Simulation summary

Ni2CoAl (space group P3m1), at 2.5 GPa
functional: optB88-vdW
net magnetic moment: 0.45 μB/atom

Ir3VO6 (space group R3)
functional: r²SCAN
net magnetic moment: 0.20 μB/atom

GdScTe2 (space group R-3m), -0.8% uniaxial strain along [1-100]
functional: GGA-PBEsol
net magnetic moment: 1.69 μB/atom

Fe4P (space group Pm-3m)
functional: revPBE
net magnetic moment: 1.86 μB/atom

CaMnSSe (space group Cm)
functional: GGA-PBE
net magnetic moment: 0.00 μB/atom

half-Heusler CoMnSb (space group F-43m)
functional: GGA-PBE
net magnetic moment: 1.00 μB/atom
measured: saturation moment per atom 1.33 μB (C1b)

Ba3RhMn2O9 (space group R3m)
functional: rSCAN
net magnetic moment: 0.07 μB/atom

FeCoPt2 (space group Fm-3m)
functional: revPBE
remark: not the ground state
net magnetic moment: 1.46 μB/atom

Cs2NaMnF6 (space group Fm-3m)
functional: r²SCAN
net magnetic moment: 0.40 μB/atom

CoInNi (space group P3m1)
functional: vdW-DF-cx
net magnetic moment: 0.00 μB/atom

Li2MnF6 (space group P-31c)
functional: PBEsol+U
net magnetic moment: 0.33 μB/atom

L10 MnPd (space group P4/mmm), +5.4% shear strain between [100] and [001]
functional: GGA-PBE
net magnetic moment: 0.00 μB/atom

Sr2FeOsO6 (space group P4/mmm)
functional: GGA-PBEsol
net magnetic moment: 0.52 μB/atom

Ca3FeN3 (space group P63/m), +1% biaxial strain in the (0001) plane, other dimensions held
functional: r²SCAN
net magnetic moment: 0.00 μB/atom

MnPb (space group P2_13)
functional: GGA-PBEsol
net magnetic moment: 1.57 μB/atom

BaCoGaF7 (space group C2)
functional: r²SCAN
net magnetic moment: 0.00 μB/atom

Fe2CoAl (space group P4/mmm)
functional: LDA
net magnetic moment: 1.32 μB/atom

GaVCGe (space group P3m1)
functional: revPBE
net magnetic moment: 0.23 μB/atom

IrNiSi (space group F-43m), on the lattice of CoNiSi
functional: GGA-PBEsol
net magnetic moment: 0.00 μB/atom

FeCoO4, atomically thin sheet
functional: GGA-PBEsol
net magnetic moment: 0.50 μB/atom

Cu2CoF5 (space group C2/c)
functional: r²SCAN
net magnetic moment: 0.50 μB/atom

NiPtAg2Co4 (space group P4/mmm)
functional: GGA-PBEsol
net magnetic moment: 0.96 μB/atom

Sr2CrPbO6 (space group Fm-3m)
functional: r²SCAN
net magnetic moment: 0.20 μB/atom

RbCuVN2 (space group P-4m2)
functional: GGA-PBEsol
net magnetic moment: 0.18 μB/atom

Co2ZrSnH6 (space group Amm2), -1.6% biaxial strain in the (001) plane
functional: GGA-PBEsol
net magnetic moment: 0.05 μB/atom

MnAu2 (space group I4/mmm), +0.8% biaxial strain in the (001) plane
functional: GGA-PBEsol
net magnetic moment: 1.33 μB/atom
measured: unstrained MnAu2 (tetragonal, I4/mmm): saturation moment per atom 1.13 μB (in a saturating field, field-induced ferromagnetic state, fields up to 300 kOe, pulsed-field magnetization)

PrCo2Si2 (space group I4/mmm), on the lattice of PrAg2Si2
functional: GGA-PBE
net magnetic moment: 0.69 μB/atom

CrNiAs (space group P-62m)
functional: LDA
net magnetic moment: 0.42 μB/atom
measured: saturation moment per atom 0.3713 μB (powder, 4.2 K, SQUID magnetometry)

V3C2F (space group P-4m2), -2.4% biaxial strain in the (001) plane
functional: GGA-PBE
net magnetic moment: 0.24 μB/atom

Ru3Co2Ni (space group P-3m1)
functional: optB86b-vdW
net magnetic moment: 0.44 μB/atom

BaSrLaRuO6 (space group R3), -1.5% biaxial strain in the (0001) plane
functional: GGA-PBE
net magnetic moment: 0.30 μB/atom

ScVF6 (space group P-31m)
functional: vdW-DF-cx
net magnetic moment: 0.25 μB/atom